First-principles data

Compound; Symmetry; System; Method; Remark; Result; experiment
TaPt8; I4/mmm; -; rev-vdW-DF2; -; DOS near E_F (about ±0.2 eV) 0.873 states/eV per atom; -
bismuth oxytelluride; I4/mmm; ε_biax = -0.8% in the (001) plane; DFT (LDA); -; DOS near E_F (about ±0.2 eV) 0.072 states/eV per atom; -
zirconium disilicide; P6422; lattice parameters set to TaSi2 values; DFT-PBEsol; -; "ab-plane electron-phonon resistivity at room temperature 19.43 μΩ cm; phonon-limited resistivity along the c axis at room temperature 31.85 μΩ cm; EPC constant λ 0.527; electronic mean free path at room temperature 6.344 nm"; unstrained ZrSi2 (Cmcm): resistivity = 35 μΩ cm, resistivity = 35 μΩ cm (295 K)
Cl4SSc4Se3; Fmm2; -; SevenNet-l3i5+D3(BJ) (machine-learned potential); -; minimum optical phonon frequency ω_min at the Γ point (imaginary modes negative) 68.88 1/cm; -
W3TiRh2; Fmm2; -; PET-MAD-S 1.6 (machine-learned potential); without LO-TO splitting; highest phonon wavenumber at q = 0 (without LO–TO splitting) 344 1/cm; -
Ni5V; P-62m; -; DFT-HSE06; -; formation energy 0.04 eV per atom; -
BeCd2Zn2Te5; Imm2; -; DFT-r2SCAN; without LO-TO splitting; highest phonon wavenumber at q = 0 (without LO–TO splitting) 435 1/cm; -
Nb10SnPb; C2/m; -2.25% uniaxial strain along [100]; BEEF-vdW; -; atomic volume 18.8 Å³/atom; -
bismuth selenobromide; P21/m; strained +3.38% in shear between [010] and [100]; HSE06+D3; without LO-TO splitting; highest phonon wavenumber at q = 0 (without LO–TO splitting) 186 1/cm; BiSeBr (Pnma): highest zone-centre phonon = 180 cm⁻¹ (film, Raman)
Sc2GeSe; P63/mmc; on the lattice of Sc2GeTe; DFT-r2SCAN; -; "⟨d_NN⟩ 2.819 angstrom; mean Se-site bond distance (CN = 6) 2.953 angstrom"; -
CdNi2Zr; P4/mmm; -; DFT-r2SCAN; -; "DOS near E_F (about ±0.2 eV) 0.660 states/eV per atom; Fermi-surface average of v_F 4.188 10⁵ m/s; orientationally averaged unscreened plasma frequency 4.919 eV; ħω_p,ab 4.914 eV; ħω_p,c 4.930 eV; direction-averaged ρλ 10.07 10⁻¹⁶ Ω m²"; -
CCdSc3; Pm-3m; -; MACE-MPA-0 (machine-learned potential); without LO-TO splitting; highest phonon wavenumber at q = 0 (without LO–TO splitting) 369 1/cm; -
LaAu2ZnGa2; P-3m1; -; DFT-PBEsol; -; "minimum optical phonon frequency ω_min at the Γ point (imaginary modes negative) 55.80 1/cm; ab-plane electron-phonon resistivity at room temperature 29.18 μΩ cm; phonon-limited resistivity along the c axis at room temperature 58.53 μΩ cm; EPC constant λ 0.742; electronic mean free path at room temperature 4.161 nm"; -
AuBi3In2; Cm; -; PET-OMAD-S (machine-learned potential); -; atomic volume 27.6 Å³/atom; -
Cr3Nb; Immm; lattice parameters set to VCr3 values; DFT-HSE06; -; minimum optical phonon frequency ω_min at the Γ point (imaginary modes negative) 231.9 1/cm; -
Br2Se2Zr; C2/m; ε_biax = -2.4% in the (001) plane; rVV10; -; "E_strained − E_unstrained 9.098 meV atom⁻¹; mean in-plane stress σ_∥ (positive = tensile) -2.256 GPa"; -